Simulation summary

At the r²SCAN level, orthorhombic IrNi₅Cu₂Al₈ in Cmmm, orthorhombic shows a density of states within about 0.4 eV of the Fermi level of 0.346 states/eV per atom.
At the SevenNet-l3i5+D3(BJ) (machine-learned potential) level, hexagonal PCl₃ in P6₃, hexagonal shows a shear modulus (Hill average) of 2.57 GPa, a Young's modulus (Hill average) of 6.76 GPa, an elastic constant C11 of 11.27 GPa, an elastic constant C12 of 4.68 GPa, an elastic constant C13 of 5.01 GPa and an elastic constant C33 of 6.13 GPa.
At the GGA-PBEsol level, Hf3ReS4Se4 in P3m1 (at 4 GPa) shows a net moment of 0.00 μB per atom.
According to vdW-DF-cx, rhombohedral Mn₂NiAuSb₂ in R3m, rhombohedral has a density of states within about 0.2 eV of the Fermi level of 0.232 states/eV per atom, a spin polarisation near the Fermi level of 55.21 % and a largest spin moment on one atom of 4.147 μB.
According to revPBE, Ba2CaOsO6 in Fm-3m (+2.25% biaxial strain in the (111) plane) has a net moment of 0.20 μB per atom.
At the GGA-PBE level, delta-TaN in Fm-3m shows a density of 15.03 g/cm³, a mean distance to the nearest neighbour of 2.209 Å, a lattice constant a of 4.417 Å and a mean distance from the Ta site to its 6 nearest neighbours of 2.209 Å. In experiments on it, the density is 15.6 g/cm³ (δ, fcc) and a = 4.344 Å (NaCl type).
At the r²SCAN level, orthorhombic Cr₂SiO₅ in Cmc2₁, orthorhombic shows a largest spin moment on one atom of 2.900 μB.
According to MACE-MPA-0 (machine-learned potential), ScSi2TaO8 in I-4 has a bulk modulus of 213 GPa.
At the PET-MAD-S 1.6 (machine-learned potential) level, rhombohedral Zr₃CN in R-3, rhombohedral (+1.6% [0001] uniaxial strain) shows a volume of 15.1 Å³ per atom.
According to GGA-PBEsol, TaW3 in R-3m has a density of states within about 0.4 eV of the Fermi level of 1.034 states/eV per atom.
According to PBE+D3(BJ), monoclinic LaVAs₂Cl₂ in Pm, monoclinic has a mean distance from the La site to its 6 nearest neighbours of 2.911 Å.
At the GGA-PBE level, tetragonal Ba₂ZrPbO₆ in P4/mmm, tetragonal (+3% (001) biaxial strain, out-of-plane dimension fixed) shows a calculated band gap of 0.00 eV.
At the GGA-PBEsol level, orthorhombic Ru₃Ni in Pmmm, orthorhombic (under biaxial strain of -1% in the (001) plane) shows a lattice constant a of 2.615 Å, a lattice constant b of 3.669 Å, a lattice constant c of 5.219 Å, a density of 12.01 g/cm³, a mean distance to the nearest neighbour of 2.562 Å and a shortest distance from Ni to its first shell of neighbours of 2.583 Å.
At the PET-MAD-S 1.6 (machine-learned potential) level, orthorhombic In₂PAs in Pca2₁, orthorhombic shows a volume of 24.9 Å³ per atom.
At the PET-OMat-S (machine-learned potential) level, rhombohedral LiAsSe₂ in R-3m, rhombohedral shows a volume of 20.8 Å³ per atom. In the lab, LiAsSe2 (Cc) shows a volume of 21.74 Å³/atom (100 K, diffraction).
According to GGA-PBE, hexagonal Ni₆GaSn in P-6m2, hexagonal (under biaxial strain of +1.2% in the (0001) plane) has a volume of 12.5 Å³ per atom.
At the PET-MAD-S 1.6 (machine-learned potential) level, trigonal In₃Ga₅Sb₈ in P3m1, trigonal (remark: without LO-TO splitting) shows a top optical phonon of 218 cm⁻¹.
At the RPBE level, wurtzite BN shows a lowest optical phonon at the zone centre (negative if imaginary) of 473.6 cm⁻¹.
According to PET-OMat-S (machine-learned potential), monoclinic CdCrMnO₄ in C2/c, monoclinic has a bulk modulus of 144 GPa.
According to GGA-PBE, GeSi2O6 in C222 has a lattice constant a of 5.197 Å, a lattice constant b of 9.141 Å, a lattice constant c of 5.724 Å, a density of 2.745 g/cm³, a mean distance to the nearest neighbour of 1.647 Å and a shortest distance from Si to its first shell of neighbours of 1.630 Å.
At the GGA-PBEsol level, a sheet of TaMoSe4 (+1% uniaxial strain in its plane, at right angles to a shortest lattice vector) shows a work function of 5.49 eV.
According to MACE-MPA-0 (machine-learned potential), cubic ReO₃ (+2% [001] uniaxial strain) (remark: without LO-TO splitting) has a top optical phonon of 691 cm⁻¹.
According to GFN1-xTB (tight binding), tetragonal SnSi₄Ge₅ in I-4m2, tetragonal (+2% [001] uniaxial strain) has a volume of 24.1 Å³ per atom.
According to GGA-PBE, monoclinic TaMoPt₄Si₆ in Pm, monoclinic (+0.8% [001] uniaxial strain) has a lattice constant a of 5.527 Å, a lattice constant b of 3.542 Å, a lattice constant c of 9.366 Å, a density of 11.10 g/cm³, a mean distance to the nearest neighbour of 2.464 Å and a shortest distance from Ta to its first shell of neighbours of 2.585 Å.
According to r²SCAN, orthorhombic Hf₃SiO₈ in Immm, orthorhombic (under biaxial strain of -0.75% in the (100) plane) has a lattice constant a of 6.203 Å, a lattice constant b of 6.514 Å, a lattice constant c of 6.577 Å, a density of 8.643 g/cm³, a mean distance to the nearest neighbour of 1.901 Å and a shortest distance from Si to its first shell of neighbours of 1.802 Å.
At the GGA-PBE level, rhombohedral EuCO₃ in R3m, rhombohedral (same cell size and shape as BaCO₃) shows a net moment of 1.40 μB per atom.
At the GGA-PBE level, rhombohedral InAlO₃ in R3m, rhombohedral (under biaxial strain of -0.75% in the (10-10) plane) shows a calculated band gap of 2.06 eV.
According to GGA-PBE, trigonal TaNbCo₄ in P-3m1, trigonal (under biaxial strain of -2% in the (0001) plane) has a lattice constant a of 4.672 Å, a lattice constant c of 7.851 Å, a density of 11.40 g/cm³, a mean distance to the nearest neighbour of 2.473 Å, a shortest distance from Co to its first shell of neighbours of 2.324 Å and a longest distance from Co to its first shell of neighbours of 2.391 Å.
According to GGA-PBE, trigonal WHfTe₄ in P3m1, trigonal (remark: doubtful: it includes the strain energy of another functional's geometry) has an energy of formation of -0.29 eV per atom.
According to PW91, a sheet of GeBiSbTe₄ (remark: doubtful) has an electron affinity of 4.97 eV.
At the GGA-PBE level, GeSiO4 in Cmmm (+3% shear strain between [001] and [010]) (remark: without LO-TO splitting) shows a top optical phonon of 847 cm⁻¹.
At the GGA-PBEsol level, hexagonal In₃Br₂I in P-6m2, hexagonal shows an elastic Debye temperature of 99.44 K.